tetragonal InAl2As3 (space group I-4m2); SCAN; volume 24.5 Å³ per atom
tetragonal RuRhAl2 (space group P4/mmm); MACE-MPA-0 (machine-learned potential); bulk elastic modulus 204 GPa
Zr2N2S (space group P-3m1); PBE; calculated electronic band gap 0.54 eV [measured: Zr2N2S (P63/mmc): optical gap = 2.9 eV (film, nanostructure, 99 nm, ellipsometry)]
scheelite-type NaReO4; r²SCAN; length of lattice vector a 5.335 Å; unit-cell edge length c 11.58 Å; volumetric mass density 5.506 g/cm3; mean nearest-neighbour distance 1.870 Å [measured: a = 5.36, c = 11.72 Å (scheelite type), density = 5.24 g/cm³]
trigonal ordered Ga0.25Al0.75As (space group P3m1); PW91; CBM effective mass 0.10 m_e
cristobalite-like GeSe2 (space group I-42d); PBE; m_h* (harmonic average over directions) 0.486 m_e
orthorhombic ordered Ba0.5Sr0.5Al4 (space group Cmmm); LDA; formation energy from the elements -0.26 eV per atom
Au2CuAl (space group I-4m2); AM05; volume 14.9 Å³ per atom
cubic diamond (C), (001) biaxial strain, ε = +0.8%; SCC-DFTB (tight binding); m_h* (harmonic average over directions) 0.432 m_e; strain-induced change in total energy 2.859 meV/atom; average in-plane stress (tensile positive) 10.02 GPa [measured: unstrained C (diamond, Fd-3m): hole mass = 1.1 m_e (300 K)]
Pd (space group Fm-3m), at 10 GPa; r²SCAN; volume 14.2 Å³ per atom [measured: Pd (Fm-3m) at ambient pressure: volume = 14.75 Å³/atom (diffraction)]
hcp Mg; PBEsol; bulk resistivity at room temperature 3.7 micro-ohm cm [measured: resistivity = 4.5 μΩ cm (HCP, 298 K)]
hexagonal ordered MoAs0.5P0.5 (space group P-6m2); PBEsol; lowest zone-centre optic mode frequency (negative when imaginary) 194.0 cm⁻¹; basal-plane ρ_e-ph at 300 K 14.55 micro-ohm cm; 300 K lattice-scattering resistivity along c 9.682 micro-ohm cm; electron-phonon coupling strength λ 0.274; mean free path of electrons at 300 K 9.245 nm
LaAlGe (space group I41md); r²SCAN; volume 23.6 Å³ per atom [measured: volume = 23.23 Å³/atom (diffraction)]
tetragonal ordered Ti0.25Zr0.75N (space group P4/mmm), fixed HfZr3N4 cell; r²SCAN; electronic density of states near the Fermi level (within about 0.2 eV) 0.384 states/eV per atom
zinc-blende AlP, (001) biaxial strain, ε = +0.5%; r²SCAN (remark: doubtful: the result may have an error that comes from the set-up or the analysis); CBM effective mass 0.33 m_e
full-Heusler ZrNi2Ga; LDA; electronic density of states near the Fermi level (within about 0.2 eV) 0.773 states/eV per atom; Fermi velocity averaged over the Fermi surface 3.259 10⁵ m/s
zinc-blende ZnS, at 3 GPa; PBEsol; bulk elastic modulus 93 GPa [measured: ZnS (F-43m) at ambient pressure: bulk modulus = 77.1 GPa]
hexagonal AuAg2Pd (space group P-6m2); AM05; volume 16.3 Å³ per atom
orthorhombic HgZnSeTe (space group Pmm2); PBEsol; volume 28.3 Å³ per atom
trigonal LuYO3 (space group P3m1); PET-OMAD-S (machine-learned potential); volume 13.3 Å³ per atom
rock-salt TiN (space group Fm-3m), +0.8% uniaxial strain along [111]; r²SCAN; resistivity–mean free path product in the basal plane 5.959 10⁻¹⁶ Ω m²; c-axis resistivity scaling figure of merit (ρ_0λ) 6.131 10⁻¹⁶ Ω m²; strain-induced change in total energy 0.816 meV/atom; σ_uniaxial (tensile > 0) 3.465 GPa
cubic LiI (space group Fm-3m), at 2 GPa; LDA; calculated E_g (direct) 4.379 eV [measured: LiI (NaCl structure, Fm-3m) at ambient pressure: band gap = 6.1 eV]
cubic GaB3As4 (space group P-43m); TPSS; volume 16.1 Å³ per atom
AlInN2 (space group R-3m); r²SCAN; calculated E_g (direct) 2.919 eV [measured: Al0.5In0.5N (alloy, wurtzite, P63mc): optical gap = 2.56 eV (film, sputtered on sapphire, degenerate n-type 10^20-10^21 cm-3, Burstein-Moss shifted)]